First-principles data

According to SevenNet-0 (machine-learned potential), AlPt3 (space group Pm-3m) has a mean atomic volume of 15.1 Å³ per atom.
At the GGA-PBEsol level, monoclinic InSc2YN4 (space group P2/m, #10) (-0.5% [001] uniaxial strain) shows a hole effective mass (harmonic mean over directions) of 0.389 m_e, a strain energy Es of 0.310 meV atom⁻¹ and a stress along the uniaxial loading direction (positive for tension) of -1.719 GPa.
According to r2SCAN+rVV10+SOC, ZrC (space group P63/mmc) (at 15 GPa) has a mean atomic volume of 12.2 Å³ per atom. Measurements on ZrC (Fm-3m) at ambient pressure find a volume of 12.98 Å³/atom (298 K, diffraction).
At the SevenNet-l3i5 (machine-learned potential) level, hexagonal AlInSe3 (space group P6_3/mmc, #194) shows a shear modulus (VRH average) of 18.12 GPa, a VRH Young's modulus of 49.34 GPa, a C11 of 81.25 GPa, a C12 of 62.71 GPa, a C13 of 37.84 GPa and a C33 of 95.05 GPa.
According to SevenNet-0 (machine-learned potential), tetragonal Ga2NiSe4 (space group I-42m, #121) (ε_biax = +1% in the (001) plane, all other strains zero) has a strain energy Es of 1.157 meV atom⁻¹ and a mean in-plane stress σ∥ (positive = tensile) of 0.758 GPa.
According to PET-OMat-S (machine-learned potential), antiperovskite Fe3MnN (-1% [110] uniaxial strain) has a mean atomic volume of 10.7 Å³ per atom.
According to GGA-PBE, tetragonal lead titanate (space group P4mm, #99) (-1.5% [110] uniaxial strain) has a mean lateral strain ε_lat of 0.758 %.
At the MACE-MPA-0 (machine-learned potential) level, trigonal AgK2I3 (space group P-3m1, #164) shows a mean atomic volume of 39.4 Å³ per atom. Experiment gives AgK2I3 (Pnma) a volume of 38.47 Å³/atom (diffraction).
According to GGA-PBEsol, tetragonal InTiLa2O6 (space group P4/mmm, #123) has a formation energy from the elements of -2.75 eV/atom.
According to HSE06@PBE, tetragonal ZnCdMg6O8 (space group P4/mmm, #123) has a theoretical band gap of 2.73 eV.
At the PW91 level, Mn2P (space group P-62m) shows a density of states within about 0.2 eV of the Fermi energy of 0.904 states/eV per atom, a spin polarization near the Fermi level of 56.20 % and a maximum local spin moment of 2.937 μ_B. Experiment gives Mn2P (P-62m) an ordered moment of 1.68 μB (hexagonal, for Mn, 4.2 K, Mn II site).
According to GGA-PBEsol, a sheet of WTaS2Se2 (uniaxial strain of -0.8% in the sheet plane, transverse to the shortest primitive vector) has a theoretical band gap of 0.00 eV.
According to r²SCAN, cubic beryllium oxide (BeO) (space group F-43m, #216) (under biaxial strain of -1.6% in the (111) plane) has a mean atomic volume of 6.7 Å³ per atom. When unstrained BeO (P63mc) is measured, the volume is 6.90 Å³/atom (diffraction).
According to AM05, orthorhombic InCsBrF2 (space group Imm2, #44) has a theoretical lowest direct bandgap of 3.239 eV.
At the GGA-PBEsol level, orthorhombic ZrAl2MgO6 (space group Imm2, #44) shows a minimum optical phonon frequency ω_min at the Γ point (imaginary modes negative) of -108.8 cm-1.
At the PBE+D3 level, a sheet of tellurium monoiodide (TeI) (ε_biax = +0.75% in plane) shows an effective mass of electrons of 0.22 m_e.
According to MACE-MPA-0 (machine-learned potential), tetragonal NiCoFe2 (space group P4/mmm, #123) has a mean atomic volume of 11.7 Å³ per atom.
At the GGA-PBEsol level, SnTe (space group R-3m) (on the lattice of GeTe) (remark: doubtful) shows a density of states within about 0.2 eV of the Fermi energy of 0.134 states/eV per atom.
According to LDA, Zr3SSe4Te (space group P3m1) has a theoretical band gap of 0.00 eV.
At the GGA-PBE level, rhombohedral SnPbCTe (space group R3m, #160) (+3% [11-20] uniaxial strain) shows a density of states within about 0.2 eV of the Fermi energy of 0.309 states/eV per atom and a mean carrier speed at the Fermi energy of 9.123 10⁵ m/s.
According to r²SCAN, hexagonal GaAuMg (space group P-62m, #189) (ε_biax = +2% in the (11-20) plane, all other strains zero) (remark: doubtful) has a strain energy Es of 8.140 meV atom⁻¹.
According to GGA-PBE, AlNbO4 (space group Cmmm) (+0.8% biaxial strain in the (010) plane) (remark: without LO-TO splitting) has a highest optical phonon frequency at Γ of 783 cm-1.
According to GGA-PBEsol, tetragonal TlLuTe2 (space group I4/mcm, #140) has an effective mass of electrons of 0.26 m_e.
At the MACE-MPA-0 (machine-learned potential) level, orthorhombic FePI (space group Pmn2_1, #31) (+1% [010] uniaxial strain) (remark: doubtful: it relaxed to a cell whose proportions differ from the given one's by over 8%) shows a mean atomic volume of 19.6 Å³ per atom.